Computed values

Within SCAN, NiO in Fm-3m (remark: doubtful) is found to have a D(E) averaged from about 0.2 eV below to about 0.2 eV above E_F of 0.875 states/eV per atom and a Fermi-surface average of v_F of 4.267 10⁵ m/s.
B1 cadmium telluride was studied in rSCAN, where its D(E) averaged from about 0.2 eV below to about 0.2 eV above E_F equals 0.346 states/eV per atom and its Fermi-surface average of v_F equals 5.120 10⁵ m/s.
Within PBE+D3(BJ), ScBP2 in P-3m1 (+1.5% uniaxial strain along [0001]) is found to have a D(E) averaged from about 0.2 eV below to about 0.2 eV above E_F of 0.480 states/eV per atom, a strain-induced change in total energy of 2.557 meV/atom and a stress along the uniaxial loading direction (positive for tension) of 3.726 GPa.
Within PBE+SOC, PtSbSr in P6̄m2, #187 (-0.75% biaxial strain in the (0001) plane) is found to have a D(E) averaged from about 0.2 eV below to about 0.2 eV above E_F of 0.492 states/eV per atom and a Fermi-surface average of v_F of 5.970 10⁵ m/s.
CsCu₄Se₃ in P4/mmm, #123 was studied in PW91, where its D(E) averaged from about 0.2 eV below to about 0.2 eV above E_F equals 0.455 states/eV per atom.
Within SCAN, ordered YRe₂Sn₀.₅Ge₀.₅C in Amm2, #38 is found to have a D(E) averaged from about 0.2 eV below to about 0.2 eV above E_F of 0.610 states/eV per atom.
Mn in Im-3m was studied in rev-vdW-DF2, where its D(E) averaged from about 0.2 eV below to about 0.2 eV above E_F equals 2.050 states/eV per atom, its Fermi-surface average of v_F equals 2.785 10⁵ m/s, its spin polarisation in the vicinity of the Fermi level equals 40.97 %, its Voigt–Reuss–Hill shear modulus equals 47.98 GPa, its Young's modulus (Voigt–Reuss–Hill average) equals 134.8 GPa and its elastic modulus C11 equals 245.2 GPa. Measurements on Mn (I-43m) find a shear modulus of 76 GPa. Measurements on Mn (cubic) find a Young's modulus of 198 GPa.
ZrTi3Si4 in Pmmm (+1% uniaxial strain along [100]) was studied in DFT-LDA, where its D(E) averaged from about 0.2 eV below to about 0.2 eV above E_F equals 0.572 states/eV per atom.
Within GGA-PBEsol, a sheet of HfZrBi2Br2 is found to have a D(E) averaged from about 0.2 eV below to about 0.2 eV above E_F of 0.521 states/eV per atom.
LaVO3 in R-3c (on the lattice of LaNiO3) was studied in GGA-PBEsol, where its D(E) averaged from about 0.2 eV below to about 0.2 eV above E_F equals 0.602 states/eV per atom, its spin polarisation in the vicinity of the Fermi level equals 53.38 % and its max. atomic spin moment m_s equals 1.235 μB. Experiment gives unstrained LaVO3 (distorted perovskite, Pnma) an ordered moment of 1.3 μB (for V, neutron scattering).
Within PW91, ordered In₀.₅Al₀.₅P₀.₅Sb₀.₅ in P3m1, #156 (-3% biaxial strain in the (11-20) plane) is found to have a D(E) averaged from about 0.2 eV below to about 0.2 eV above E_F of 0.090 states/eV per atom.
MoNi₃ in Pmmn, #59 was studied in r²SCAN, where its D(E) averaged from about 0.2 eV below to about 0.2 eV above E_F equals 0.730 states/eV per atom.
Within GGA-PBE, CoCuSn in P6₃/mmc, #194 is found to have a D(E) averaged from about 0.2 eV below to about 0.2 eV above E_F of 0.738 states/eV per atom.
A two-dimensional (2D) nanosheet of MoReS₄ was studied in r²SCAN, where its D(E) averaged from about 0.2 eV below to about 0.2 eV above E_F equals 0.548 states/eV per atom.
Within GGA-PBE, Fe2Pt3Ni3 in P-4m2 (-3% biaxial strain in the (001) plane, other dimensions held) is found to have a D(E) averaged from about 0.2 eV below to about 0.2 eV above E_F of 0.796 states/eV per atom, a spin polarisation in the vicinity of the Fermi level of -55.16 % and a max. atomic spin moment m_s of 3.046 μB.
Within WC, Ag₂Mg in Immm, #71 is found to have a D(E) averaged from about 0.2 eV below to about 0.2 eV above E_F of 0.293 states/eV per atom and a Fermi-surface average of v_F of 12.31 10⁵ m/s.
Al₂Co in P3̄m1, #164 was studied in r²SCAN, where its D(E) averaged from about 0.2 eV below to about 0.2 eV above E_F equals 0.456 states/eV per atom, its Fermi-surface average of v_F equals 5.286 10⁵ m/s, its spin polarisation in the vicinity of the Fermi level equals -25.35 % and its max. atomic spin moment m_s equals 1.041 μB.
Ga in Cmce (-3.6% biaxial strain in the (001) plane) was studied in DFT-LDA, where its D(E) averaged from about 0.2 eV below to about 0.2 eV above E_F equals 0.226 states/eV per atom.
Within PW91, tungsten triselenide in Pm3̄m, #221 is found to have a D(E) averaged from about 0.2 eV below to about 0.2 eV above E_F of 0.749 states/eV per atom.
A two-dimensional (2D) nanosheet of Se₄SnZr (+1.2% uniaxial strain in its plane, at right angles to a shortest lattice vector) was studied in GGA-PBEsol, where its D(E) averaged from about 0.2 eV below to about 0.2 eV above E_F equals 0.196 states/eV per atom, its strain-induced change in total energy equals 0.835 meV/atom and its σ_2D (uniaxial, tensile positive) equals 0.601 N/m.
Within GGA-PBE, B2 CuZr (+0.8% uniaxial strain along [110]) is found to have a D(E) averaged from about 0.2 eV below to about 0.2 eV above E_F of 1.278 states/eV per atom, a Fermi-surface average of v_F of 3.020 10⁵ m/s, a spin polarisation in the vicinity of the Fermi level of -8.23 %, a max. atomic spin moment m_s of 0.170 μB, a strain-induced change in total energy of 0.289 meV/atom and a stress along the uniaxial loading direction (positive for tension) of 0.668 GPa.
Within TPSS, CHfSiTi in R3m, #160 is found to have a D(E) averaged from about 0.2 eV below to about 0.2 eV above E_F of 0.384 states/eV per atom and a Fermi-surface average of v_F of 4.923 10⁵ m/s.
delta-Al₃Ni₂ in P3̄m1, #164 was studied in PW91, where its D(E) averaged from about 0.2 eV below to about 0.2 eV above E_F equals 0.261 states/eV per atom.
ReS₂Te₂V in P6̄m2, #187 was studied in vdW-DF-C09, where its D(E) averaged from about 0.2 eV below to about 0.2 eV above E_F equals 0.662 states/eV per atom, its spin polarisation in the vicinity of the Fermi level equals -10.20 % and its max. atomic spin moment m_s equals 0.715 μB.